DFT results

RPBE run on AgRu [P6̄m2, no. 187] finished: electronic DOS in a window of about ±0.4 eV centered on the Fermi energy = 1.334 states/eV per atom
GGA-PBE run on δ-tantalum(III) nitride [Fm3̄m, no. 225] finished: electronic DOS in a window of about ±0.2 eV centered on the Fermi energy = 0.425 states/eV per atom
GGA-PBE run on MgBr2, sheet finished: theoretical band gap Eg = 4.9 eV
CHGNet 0.3.0 (machine-learned potential) run on Pb₄Mg₄S₇Se [Cm, no. 8], -0.5% isotropic strain within the (100) plane (remark: doubtful: it relaxed to a cell whose proportions differ from the given one's by over 8%) finished: E_strain = 0.078 meV/atom, mean in-plane stress σ∥ (positive = tensile) = -0.077 GPa
GGA-PBE run on Al₂PAs [Pm, no. 6], +1.6% [010] uniaxial strain finished: lattice parameter a = 6.842 Å, b-axis length = 4.036 Å, c = 9.704 Å, density = 2.972 g/cm3, average nearest-neighbour interatomic distance = 2.416 Å, minimum first-shell coordination distance d_min of As = 2.447 Å
GGA-PBE run on beta-trisilicon tetranitride, +2.4% [11̄00] uniaxial strain (remark: doubtful) finished: electron effective mass m* = 0.51 m0 [experiment: Si3N4 (amorphous): electron mass = 0.5 m_e (film, approximate value)]
GGA-PBE run on ZrSiC₂ [P3m1, no. 156], P3m1-ordered, unlike-pair fraction 12% finished: relative energy vs. P63mc ordering = -67.95 meV/atom
GGA-PBEsol run on Cs2PbSnBr6 [P4/m], on the lattice of Cs2PbSnI6 finished: theoretical band gap Eg = 1.3 eV
GGA-PBE run on SnGeSi₂O₈ [Immm, no. 71] finished: theoretical band gap Eg = 2.5 eV
PET-OMat-S (machine-learned potential) run on HfZrNi6 [P-6m2] finished: ΔHf = -0.5 eV/atom
r²SCAN run on In₂GaPSb₂ [I4̄m2, no. 119], +1% [001] uniaxial strain finished: E_strain = 0.513 meV/atom, uniaxial stress (tension positive) = 0.545 GPa
CHGNet 0.3.0+D3(BJ) (machine-learned potential) run on indium(II) telluride [P6₃/mmc, no. 194], +0.8% [112̄0] uniaxial strain (remark: without LO-TO splitting) finished: top zone-centre optical mode = 176 1/cm
rev-vdW-DF2 run on Ru3Ni [Pmmm], at 5 GPa finished: electronic DOS in a window of about ±0.2 eV centered on the Fermi energy = 1.221 states/eV per atom, mean Fermi speed = 3.756 10⁵ m/s
GGA-PBEsol run on Ru3NiSi4 [Pm], -2.4% biaxial strain in the (100) plane finished: average volume per atom = 13 Å³ per atom
r²SCAN run on Ge₃Si₃N₈ [P6̄, no. 174] (remark: doubtful: it includes the strain energy of another functional's geometry) finished: ΔHf = -0.7 eV/atom
GGA-PBE run on IrCo₂ [P3m1, no. 156] finished: magnetic moment = 0.0 μB per atom
PET-OMAD-S (machine-learned potential) run on Al₃PAs₂ [Cm, no. 8] finished: bulk elastic modulus = 72 GPa
GGA-PBEsol run on AlTaSe₄ [I4₁md, no. 109] finished: electronic DOS in a window of about ±0.4 eV centered on the Fermi energy = 0.275 states/eV per atom
PBE+U run on NaFe₃O₂F₆ [P2₁/c, no. 14] finished: magnetic moment = 0.0 μB per atom
GGA-PBEsol run on cubic lead(II) titanate finished: C44 = 100.7 GPa, Poisson's ratio (Hill) = 0.278, longitudinal acoustic velocity (polycrystalline average) = 6.211 km/s, isotropic aggregate VS = 3.442 km/s, Debye temperature (elastic) = 497.8 K [experiment: C44 = 62 GPa (cubic paraelectric, 783 K); PbTiO3 (tetragonal perovskite, P4mm): Poisson's ratio = 0.2; PbTiO3 (P4mm): Debye temperature = 337 K (polycrystal, calorimetric, specific heat)]
GFN1-xTB (tight binding) run on SnSi4C5 [Imm2], +1% biaxial strain in the (001) plane, other dimensions held (remark: doubtful) finished: electron effective mass m* = 0.46 m0
r2SCAN+rVV10 run on KLaZrNbO₆ [F4̄3m, no. 216], at a pressure of 2.5 GPa finished: electronic DOS in a window of about ±0.2 eV centered on the Fermi energy = 0.241 states/eV per atom
non-SCC DFTB (tight binding) run on SiO2 [P213], +2.4% uniaxial strain along [110], other dimensions held finished: E_strain = -2.617 meV/atom, uniaxial stress (tension positive) = 1.645 GPa
GGA-PBEsol run on Ag5CuSn2 [Pm] finished: average volume per atom = 18 Å³ per atom
GGA-PBE run on rhombohedral BiAlO₃ finished: ΔHf = -2.0 eV/atom
PET-OMat-S (machine-learned potential) run on MnFeAl₂ [P4/mmm, no. 123], -1.5% axial strain along [100] at fixed cross-section finished: E_strain = 2.274 meV/atom, uniaxial stress (tension positive) = -3.965 GPa
HSE06@PBE run on Be₄TeO₇ [F4̄3m, no. 216], -1.5% biaxial strain in (111), no Poisson relaxation finished: theoretical direct gap Eg,dir = 3.536 eV
rVV10 run on orthorhombic FeSe [Cmme] finished: magnetic moment = 0.0 μB per atom
GGA-PBE run on Pb₆HgZnSe₈ [P2/m, no. 10], -1.2% isotropic strain within the (001) plane finished: electron effective mass m* = 0.17 m0
GGA-PBE run on chromium thiobromide, free-standing 2D crystal finished: hole eff. mass (directional harmonic avg.) = 0.395 m0, largest local magnetic moment (spin contribution) = 3.086 Bohr magnetons
DFT-LDA run on CuMgAlAs₂ [Pmmm, no. 47] finished: average volume per atom = 21 Å³ per atom
PBE+U run on BaFePO₅ [C2, no. 5] finished: ΔHf = -2.7 eV/atom